{"compound": "CdO", "space_group": "P6_3/mmc", "measured": "CdO (Fm-3m): optical gap 2.2 eV; CdO (cubic, Fm-3m): smallest direct gap 2.27 eV", "method": "HSE06", "calculated direct gap Eg^dir [eV]": 1.39, "calculated band gap with SOC [eV]": 1.09}
{"compound": "Wadsley–Roth Nb9VO25", "method": "HSE06", "calculated direct gap Eg^dir [eV]": 3.72, "calculated band gap with SOC [eV]": 3.51}
{"compound": "NiPuF6", "space_group": "R-3", "method": "r2SCAN+U", "calculated direct gap Eg^dir [eV]": 2.23, "calculated band gap with SOC [eV]": 2.34}
{"compound": "NaAs", "space_group": "P2_12_12_1", "method": "HSE06", "calculated direct gap Eg^dir [eV]": 1.21, "calculated band gap with SOC [eV]": 1.13}
{"compound": "Cs2RbOF", "space_group": "Cmcm", "method": "HSE06", "calculated direct gap Eg^dir [eV]": 3.08, "calculated band gap with SOC [eV]": 2.90}
{"compound": "KAuTe2", "space_group": "P4/mbm", "method": "HSE06", "calculated direct gap Eg^dir [eV]": 1.52, "calculated band gap with SOC [eV]": 0.94, "calculated min. direct gap (incl. SOC) [eV]": 1.35}
{"compound": "BaBiSbO6", "space_group": "P-31c", "method": "HSE06", "calculated direct gap Eg^dir [eV]": 3.38, "calculated band gap with SOC [eV]": 3.38, "calculated min. direct gap (incl. SOC) [eV]": 3.38}
{"compound": "Sr2SnSe4", "space_group": "Ama2", "method": "HSE06", "calculated direct gap Eg^dir [eV]": 2.90, "calculated band gap with SOC [eV]": 2.77, "calculated min. direct gap (incl. SOC) [eV]": 2.77}
{"compound": "GaBrF", "space_group": "P-1", "method": "HSE06", "calculated direct gap Eg^dir [eV]": 4.51, "calculated band gap with SOC [eV]": 4.35}
{"compound": "KBe2(BO3)F2", "space_group": "R32", "measured": "optical gap 8.43 eV (UV absorption edge)", "method": "GW (G₀W₀@r2SCAN)", "calculated direct gap Eg^dir [eV]": 10.14, "quasiparticle weight at the valence band maximum": 0.83, "renormalisation factor Z at the conduction-band minimum": 0.90}
{"compound": "LaAgTeSe", "space_group": "P2_1/c", "method": "HSE06", "calculated direct gap Eg^dir [eV]": 1.21, "calculated band gap with SOC [eV]": 1.00, "calculated min. direct gap (incl. SOC) [eV]": 1.00}
{"compound": "Sr4TeS3", "space_group": "R-3m", "method": "HSE06", "calculated direct gap Eg^dir [eV]": 2.90, "calculated band gap with SOC [eV]": 1.98, "calculated min. direct gap (incl. SOC) [eV]": 2.84}